1. CH₇P₇O₄ in Pc, (100)-plane biaxial strain: +1%: r2SCAN+D3(BJ) mean electron mass 2.45 m_e
2. Cu₄ReTe₃Se in Cm: MACE-MPA-0 (machine-learned potential) (remark: without LO-TO splitting) top optical phonon 217 cm-1
3. Mg₃PdAu₅Zn₃ in Imm2, +1.5% strain applied along the [100] axis: CHGNet 0.3.0 (machine-learned potential) volume 16.8 Å³/atom
4. Ni3AuO in Pm-3m: r²SCAN lattice constant a 3.837 Å, density 11.44 g/cm³, mean distance to the nearest neighbour 2.077 Å
5. cobalt(II) niobate (CoNb₂O₆) in P4₂/mnm: PBEsol+DMFT largest lasting moment of a d shell in the paramagnet 2.847 μB, largest instantaneous moment of a d shell 2.881 μB
6. Ga₈P₄As₃Sb in P3m1: GFN1-xTB (tight binding) bulk modulus 63 GPa
7. Ga₄BN₂P₃ in R3m: PET-OMAD-S (machine-learned potential) (remark: without LO-TO splitting) top optical phonon 806 cm-1
8. Li₅HF₄ in C2/m: PET-MAD-S 1.6 (machine-learned potential) (remark: without LO-TO splitting) top optical phonon 1014 cm-1
9. LaYbSe2S in Cmc21, +1.5% uniaxial strain along [010]: r²SCAN mean electron mass 0.56 m_e
10. HoSCl in Pmmn: rev-vdW-DF2 net moment 1.33 μB/atom
11. gamma-tellurium(IV) oxide, -2% strain applied along the [001] axis: PET-MAD-S 1.6 (machine-learned potential) volume 15.5 Å³/atom; vs experimental value: unstrained TeO2 (P212121): volume = 15.23 Å³/atom (diffraction)
12. Mn₃N in P6₃22: WC net moment 0.89 μB/atom
13. La₂NSF in C2/m: r²SCAN energy of formation -2.79 eV/atom
14. ordered GeSe₀.₅Te₀.₅ in Pmn2₁, biaxially strained by +2.4% in the (010) plane, cell otherwise fixed: rev-vdW-DF2 hole mass (harmonic mean over directions) 0.332 m_e, energy relative to the unstrained cell 7.614 meV/atom, mean in-plane stress, positive in tension 1.879 GPa
15. Y₅ScNi₂Zn₄ in C2/m, (001)-plane biaxial strain: +1%: GGA-PBEsol calculated band gap 0.00 eV
16. NiAs-type niobium(II) sulfide: HSE density of states within about 0.2 eV of the Fermi level 0.511 states/eV per atom, mean Fermi velocity 7.251 10⁵ m/s